DFT results

compound; space group; system; experiment; theory; remark; result
rock-salt CaSe; Fm-3m; Cu substituting for Ca, 1 in 16; -; r²SCAN; -; "lattice constant a 5.938 Å; mean distance from the doped site to its 6 nearest neighbours 2.844 Å; change in volume per atom -0.285 %"
Ti2ReB2; P4/mbm; substitutional fluorine on the boron site (FB), with 25% fluorine; -; DFT-LDA; -; density of states within about 0.4 eV of the Fermi level 0.320 states/eV per atom
Ti4MoN5; C2/m; substitutional carbon on the nitrogen site (CN) (next to 2 Mo and 4 Ti), 1 in every 15 substituted; -; GGA-PBEsol; -; "lattice constant a 9.937 Å; lattice constant b 2.976 Å; lattice constant c 7.340 Å; mean distance from the doped site to its 6 nearest neighbours 2.086 Å; change in volume per atom 0.391 %"
Hf3Se4Te2; P-3m1; substitutional bromine on the tellurium site (BrTe), 1 in every 8 substituted; -; PBE+D3(BJ); -; substitution energy -0.87 eV
HfZrTaSe6; Cm; -; -; PBE+D3(BJ); -; energy of formation -1.14 eV/atom
ordered Ba2Hf0.5Zr0.5PbO6; I4/mmm; -; -; GGA-PBEsol; -; "shear modulus (Hill average) 83.31 GPa; Young's modulus (Hill average) 209.2 GPa; highest zone-centre vibration of the computed cell 755.7 cm⁻¹"
rutile TiO2; P42/mnm; -; volume = 10.38 Å³/atom (diffraction); GGA-PBEsol; -; volume 10.4 Å³/atom
TiSnSe4; P2/m; substitutional gallium on the tin site (GaSn), 1 in every 4 substituted; -; PBE+D3(BJ); -; density of states within about 0.4 eV of the Fermi level 0.370 states/eV per atom
SnSb2Te4; -; substitutional indium on the tin site (InSn) in a sheet, 1 in every 4 substituted; -; GGA-PBE; doubtful; "net spin moment of the cell 0.000 μB; largest spin moment on one atom 0.000 μB"
ordered TiNCl0.5Br0.5; Pmm2; -; -; DFT-LDA; -; computed smallest direct gap 0.518 eV
MnGe(001) slab; P2_13; 4.7 Å slab; -; rSCAN; doubtful: it includes the strain energy of another functional's geometry; surface energy 1.06 J/m2
GeP; -; neutral phosphorus vacancy (VP) (site 3 of 3) in a sheet, supercell of 36 atoms, under germanium-rich conditions; -; GGA-PBE; doubtful; defect formation energy 1.66 eV
LaSi2NbO8; I-4m2; -; -; optB88-vdW; -; computed band gap 2.32 eV
Hf4TaS6Te4; P-3m1; substitutional iodine on the tellurium site (ITe) (site 2 of 2), 1 in every 16 substituted; -; r2SCAN+rVV10; -; density of states within about 0.4 eV of the Fermi level 0.339 states/eV per atom
B27 TiSi(010) slab; -; 5.4 Å slab; -; DFT-LDA; -; density of states at the Fermi level 0.561 states/eV per atom
TaMo3Se5S3; -; freestanding sheet; -; r²SCAN; doubtful: it includes the strain energy of another functional's geometry; energy of formation -0.85 eV/atom
ZnAl2; P-3m1; (10-10) surface, 14.5 Å film; -; GGA-PBEsol; -; density of states within about 0.2 eV of the Fermi level 0.334 states/eV per atom
ordered Hf0.5Ti0.5O2; I-4m2; -; Hf0.5Ti0.5O2 (orthorhombic, Pbcn): optical gap = 3.42 eV (film, annealed, indirect allowed transition, XPS Hf:Ti 0.38:0.62, optical absorption); HSE03; -; computed band gap 3.44 eV
C54 TiSi2(001) slab; -; 10.6 Å slab; -; GGA-PBE; doubtful: it includes the strain energy of another functional's geometry; surface energy 1.88 J/m2
CaHfNi2C2; P-4m2; neutral hafnium vacancy (VHf), 24-atom cell, μi = μi(pure element); -; SevenNet-l3i5 (machine-learned potential); -; defect formation energy 5.62 eV
Co; -; thin (111)-oriented layer, ca. 8 Å thick, outermost cobalt exchanged for nickel; -; GGA-PBE; -; work function 4.88 eV
post-perovskite CaIrO3; -; neutral oxygen vacancy (VO) (4-fold site), 30-atom cell, μi = μi(pure element); -; GGA-PBE; -; defect formation energy 3.51 eV
PbIBr; -; sheet; -; GGA-PBE; doubtful: the cell and its end members may not have kept one structure; energy of mixing from PbI2 and PbBr2 as such sheets 0.006 meV/atom
Sr3As4; Fdd2; -; -; GGA-PBEsol; -; computed smallest direct gap 0.762 eV